Calculated properties

According to r²SCAN, CoF2 in P42/mnm has a volume of 12 Å³ per atom. In experiments on CoF2 (P42/mnm), the volume is 11.68 Å³/atom (diffraction).
According to r²SCAN, orthorhombic barium dibromide in Pnma, orthorhombic has a lattice constant a of 8.343 Å, a lattice constant b of 5.003 Å and a lattice constant c of 10.024 Å. Experimentally, it has a = 8.276, b = 4.956, c = 9.919 Å (quoted from Brackett et al., on the paper's own axes).
According to r²SCAN+D4, NaOsO3 in Pnma has a lattice constant a of 5.367 Å, a lattice constant b of 7.548 Å and a lattice constant c of 5.301 Å. In the lab, it shows a = 5.384, b = 7.58, c = 5.328 Å (synchrotron powder XRD, on the paper's own axes).
According to HSE, orthorhombic Fe7C3 in Pnma, orthorhombic (remark: it relaxed far from the starting structure; in its own antiferromagnetic order) has a net moment of 0.0 μB per atom.
According to optB88-vdW, dimolybdenum trisulfide (Mo2S3) in P21/m, monoclinic has a net moment of 0.0 μB per atom.
According to BEEF-vdW, molybdenum(V) fluoride (MoF5) in C2/m, monoclinic has an energy of formation of -2.6 eV per atom. Experimentally, MoF5 (C2/m) has a formation enthalpy of -1387 kJ/mol (alkaline hydrolysis calorimetry).
At the r²SCAN+rVV10 level, jalpaite (Ag3CuS2) shows an energy of formation of -0.1 eV per atom.
At the PBE+D3 level, hcp Mg in P63/mmc shows an elastic constant C33 of 74.9 GPa, an elastic constant C44 of 21.2 GPa and an elastic constant C66 of 19.3 GPa. In experiments on Mg (P63/mmc), the C33 is 61.7 GPa (single crystal, 298 K, adiabatic, ultrasonic pulse), the C44 is 16.4 GPa (experimental value quoted from the AIP Handbook) and the C66 is 16.9 GPa (hexagonal, single crystal, 298 K).
At the B3LYP level, Tl4CdI6 in P4/mnc, tetragonal (remark: it relaxed far from the starting structure) shows a computed least direct gap of 3.54 eV. Experiment gives it a band gap of 2.8 eV.
At the LDA level, perovskite potassium magnesium trifluoride shows a volume of 12 Å³ per atom. When it is measured, the volume is 12.70 Å³/atom (diffraction).
According to revPBE, tritantalum pentanitride (Ta3N5) in Cmcm, orthorhombic has a lattice constant a of 3.915 Å, a lattice constant b of 10.342 Å and a lattice constant c of 10.380 Å. As measured, it has a = 3.893, b = 10.264, c = 10.264 Å (diffraction, on the paper's own axes).
At the RPBE level, spinel trisilicon tetranitride shows a longitudinal speed of sound of 12.5 km/s, a transverse speed of sound of 7.87 km/s and a Debye temperature of 1247 K. When Si3N4 (Fd-3m) is measured, the longitudinal speed of sound is 12.55 km/s (cubic spinel (gamma), ceramic, Brillouin scattering) and the transverse speed of sound is 7.84 km/s (cubic spinel (gamma), ceramic, Brillouin scattering). When Si3N4 (phase not stated) is measured, the Debye temperature is 1248 K.
According to r²SCAN0, A15 Zr3Au in Pm-3n, cubic has a lattice constant a of 5.498 Å. As measured, Zr3Au (Pm-3n) has a = 5.482 Å (A15).
According to GGA-PBE, TmZn in Pm-3m has an energy of formation of -0.4 eV per atom.
At the vdW-DF2 level, rutile FeF2 in P42/mnm shows an energy of formation of -2.3 eV per atom. Measurements on FeF2 (P42/mnm) find a formation enthalpy of -706 kJ/mol (298 K).
At the r²SCAN level, zinc-blende cuprous chloride shows a lattice constant a of 5.365 Å. Experimentally, CuCl (F-43m) has a = 5.418 Å (nantokite, zincblende).
According to r²SCAN+D4, CsCl-type LaAg has an elastic constant C33 of 73.9 GPa, an elastic constant C44 of 23.1 GPa and an elastic constant C66 of 23.1 GPa. In experiments on it, the C44 is 20.9 GPa (270 K, elastic constant measurement).
According to PBE0, Rb4Ge(P2Se6)2 in Pca21, orthorhombic has a computed band gap of 3.2 eV. As measured, Rb4Ge(P2Se6)2 (orthorhombic) has a band gap of 2.0 eV.
According to r²SCAN+D4, calcite-type FeBO3 in R-3c has an energy of formation of -2.2 eV per atom.
At the PBE+D3 level, gamma′-trinickel aluminide in Pm-3m, cubic shows a lattice constant a of 3.524 Å. Measurements on it find a = 3.56 Å (L12, no ternary addition).
At the BLYP level, CsCdAuS2 in Cmme shows a lattice constant a of 7.151 Å, a lattice constant b of 14.455 Å and a lattice constant c of 6.454 Å. Experimentally, it has a = 6.583, b = 14.055, c = 6.037 Å (diffraction, on the paper's own axes).
According to r²SCAN0, SmRh2 in Fd-3m (remark: 4f moments left out) has a net moment of 0.0 μB per atom. In the lab, SmRh2 (Fd-3m) shows a saturation moment per atom of 0.177 μB (cubic Laves).
According to r²SCAN+D4, CdI2-type cobalt diiodide has an energy of formation of -0.2 eV per atom. Experiment gives it a formation enthalpy of -88.7 kJ/mol (298 K).
At the LDA level, tetragonal lanthanum oxide chloride shows a volume of 18 Å³ per atom. Experimentally, it has a volume of 19.47 Å³/atom (293 K, diffraction).
At the r²SCAN+rVV10 level, ZrAu2 in I4/mmm, tetragonal shows a cohesive energy of 5.18 eV per atom.
At the optB86b-vdW level, szomolnokite (FeSO4·H2O) in C2/c (remark: in its own antiferromagnetic order) shows a net moment of 0.0 μB per atom.
At the optB88-vdW level, lithium nickel phosphate (LiNiPO4) in Pnma, orthorhombic shows an energy of formation of -2.0 eV per atom.
At the BEEF-vdW level, rock-salt lead(II) telluride in Fm-3m, cubic (remark: negative for an imaginary frequency, though too near zero to be told from a real one; without LO-TO splitting) shows a top optical phonon of -13 cm⁻¹. As measured, it has a highest zone-centre phonon of 31.7 cm⁻¹ (a transverse optical mode, at 300 K).
At the BLYP level, LaIr3 in R-3m, rhombohedral shows a volume of 20 Å³ per atom.
According to HSEsol, cubic europium difluoride has an elastic constant C33 of 128 GPa, an elastic constant C44 of 32.4 GPa and an elastic constant C66 of 32.4 GPa. In the lab, it shows a C44 of 29.91 GPa (single crystal).
At the rev-vdW-DF2 level, KOH in P21/c shows an energy of formation of -1.4 eV per atom. In the lab, KOH (P21/m) shows a formation enthalpy of -424.7 kJ/mol (298 K).
At the vdW-DF2 level, gold monoselenide (AuSe) in C2/m, monoclinic shows a volume of 28 Å³ per atom. Experimentally, it has a volume of 23.02 Å³/atom (diffraction).